DFT results

1. D03 Fe3Si: rMGGAC electronic DOS in a window of about ±0.4 eV centered on the Fermi energy 0.712 states/eV per atom, degree of spin polarisation around EF -45.95 %, maximum local spin moment 2.622 μ_B [experiment: ordered moment = 1.2 μB (for Fe)]
2. Sr3Sn4Sb (I4/mcm, #140), Ba_Sr defect (11-fold site), 1 in every 12 substituted: DFT-PBEsol electronic DOS in a window of about ±0.4 eV centered on the Fermi energy 0.485 states/eV per atom
3. TaMn2Si (Fm-3m, #225): SOGGA electronic DOS in a window of about ±0.4 eV centered on the Fermi energy 0.845 states/eV per atom, degree of spin polarisation around EF -43.61 %, maximum local spin moment 0.540 μ_B
4. MgTiNi4 (F-43m), Co substituting for Ni, 1 in 16: DFT-r2SCAN electronic DOS in a window of about ±0.4 eV centered on the Fermi energy 0.815 states/eV per atom
5. Hf2PdSb3 (P-4m2, #115), Zn_Pd defect, 1 in every 4 substituted: DFT-PBEsol electronic DOS in a window of about ±0.4 eV centered on the Fermi energy 0.516 states/eV per atom
6. CaNb6Sn6 (P6/mmm, #191), Al_Sn defect (site 2 of 3), 1 in every 18 substituted: r2SCAN+rVV10 electronic DOS in a window of about ±0.4 eV centered on the Fermi energy 0.500 states/eV per atom
7. NbWMo2Si8 (I4/mmm), neutral Nb-on-Mo antisite, 24-atom cell: r2SCAN-L electronic DOS in a window of about ±0.4 eV centered on the Fermi energy 0.260 states/eV per atom
8. Cu3In (P63/mmc): DFT-r2SCAN electronic DOS in a window of about ±0.4 eV centered on the Fermi energy 0.306 states/eV per atom
9. Ta3NbV (C2/m, #12): DFT-HSE06 electronic DOS in a window of about ±0.4 eV centered on the Fermi energy 1.067 states/eV per atom
10. LaRh6Ge4 (P-6m2, #187), N_i^{0} defect, 33 atoms/cell: DFT-HSE06 electronic DOS in a window of about ±0.4 eV centered on the Fermi energy 0.293 states/eV per atom
11. Sc4SiTe3 (I4/mmm, #139): DFT (LDA) electronic DOS in a window of about ±0.4 eV centered on the Fermi energy 0.477 states/eV per atom
12. La5TlS4 (I4/m, #87): BLYP electronic DOS in a window of about ±0.4 eV centered on the Fermi energy 0.538 states/eV per atom